{"formula": "ZnRu3", "sg": "Pmmm, no. 47", "xc": "r2SCAN+SOC", "mean density of states in a window of roughly ±0.2 eV centred on EF [states/eV per atom]": 0.913, "average vF [10⁵ m/s]": 4.090}
{"formula": "BiAuCa2", "sg": "Fm-3m, no. 225", "case": "under biaxial strain of -2.25% in the (001) plane, other dimensions fixed", "xc": "SOGGA", "lowest zone-center optical phonon frequency (negative if imaginary) [cm⁻¹]": 41.90}
{"formula": "AlCdSbSe", "sg": "R3m, no. 160", "case": "(0001) in-plane biaxial strain of -2%", "xc": "MS2", "E_strained − E_unstrained [meV/atom]": 7.829, "average in-plane normal stress (+ tensile, − compressive) [GPa]": -2.202}
{"formula": "Ti3VSi2Ge2", "sg": "Pm, no. 6", "xc": "DFT-PBEsol", "lowest zone-center optical phonon frequency (negative if imaginary) [cm⁻¹]": 122.5, "total EPC strength λ": 0.289, "electron mean free path at room temperature [nm]": 5.098}
{"formula": "Al4SeS5", "sg": "P1, no. 1", "xc": "DFT (r2SCAN)", "conduction-band effective mass [m_0]": 0.55}
{"formula": "RhNaSe2", "sg": "P-3m1, no. 164", "xc": "DFT-PBEsol", "remark": "doubtful", "one-third of the trace of the high-frequency dielectric tensor": 15.13, "isotropically averaged refractive index n(λ → ∞)": 3.889}
{"formula": "Pb2GeO4", "sg": "P1, no. 1", "xc": "r2SCAN+rVV10", "hole effective mass (harmonic mean over directions) [m_0]": 1.387}
{"formula": "SnPt7", "sg": "Fm-3m, no. 225", "xc": "DFT-PBEsol", "mean atomic volume [A^3/atom]": 15.5}
{"formula": "Al3Ga3InN7", "sg": "R3m, no. 160", "xc": "DFT (r2SCAN)", "hole effective mass (harmonic mean over directions) [m_0]": 0.674}
{"formula": "InCuPdHf", "sg": "F-43m, no. 216", "case": "(110) in-plane biaxial strain of +3%", "xc": "LDA (VWN)", "mean density of states in a window of roughly ±0.2 eV centred on EF [states/eV per atom]": 0.419, "average vF [10⁵ m/s]": 4.947}
{"formula": "Zn2Ge2P2SbAs", "sg": "P1, no. 1", "case": "under biaxial strain of +2.4% in the (001) plane, other dimensions fixed", "xc": "DD-RSH-CAM+SOC", "calculated E_gap [eV]": 0.82}
{"formula": "Ru2Si3", "sg": "I4/mmm, no. 139", "xc": "DFT (r2SCAN)", "mean atomic volume [A^3/atom]": 12.9, "experimental value": "Ru2Si3 (P-4c2): volume 13.47 Å³/atom (diffraction)"}
{"formula": "NiCo3Te8", "sg": "R-3, no. 148", "xc": "OFR2", "calculated E_gap [eV]": 0.00}
{"formula": "In5GaP5As", "sg": "Pmm2", "xc": "DFT (r2SCAN)", "remark": "without LO-TO splitting", "highest phonon wavenumber at q = 0 (without LO–TO splitting) [cm⁻¹]": 343}
{"formula": "Cs2VF4", "sg": "I4/mmm", "xc": "SCAN+rVV10", "net spin moment [Bohr magnetons per atom]": 0.00}
{"formula": "PdSrH2", "sg": "R-3m, no. 166", "case": "using the BaPdH2 cell parameters", "xc": "BEEF-vdW", "remark": "without LO-TO splitting", "highest phonon wavenumber at q = 0 (without LO–TO splitting) [cm⁻¹]": 1687}
{"formula": "ScNa2CsP2O8", "sg": "P-3m1, no. 164", "xc": "SevenNet-l3i5 (machine-learned potential)", "incompressibility [GPa]": 66}
{"formula": "PtHfSi", "sg": "P-62m, no. 189", "xc": "rSCAN", "calculated E_gap [eV]": 0.00}
{"formula": "CuPt2Ni", "sg": "Pmmm, no. 47", "xc": "DFT-PBEsol", "lowest zone-center optical phonon frequency (negative if imaginary) [cm⁻¹]": 83.65}
{"formula": "SnCu6TeSe4S4", "sg": "Imm2, no. 44", "xc": "hybrid DFT (HSE06)", "mean atomic volume [A^3/atom]": 21.9}
{"formula": "NiIrCa2O6", "sg": "I4/m, no. 87", "xc": "hybrid DFT (HSE06)", "remark": "doubtful: the run may have ended in a false, metastable or unconverged electronic or spin state", "enthalpy of formation [eV atom⁻¹]": -1.70}
{"formula": "Ga2Mg2CaN4", "sg": "Cm, no. 8", "xc": "DFT (r2SCAN)", "avg. NN distance at the Ga site (4 neighbors) [angstrom]": 1.968}
{"formula": "InZr4AlC2", "sg": "P-6m2, no. 187", "case": "using the MgZr4InC2 cell parameters", "xc": "r2SCAN+rVV10", "mean density of states in a window of roughly ±0.2 eV centred on EF [states/eV per atom]": 0.285}
{"formula": "rock-salt YN", "sg": "Fm-3m", "case": "+2.4% shear strain between [001] and [110]", "xc": "DFT-PBEsol", "E_strained − E_unstrained [meV/atom]": 3.269, "shear stress σs [GPa]": 3.060}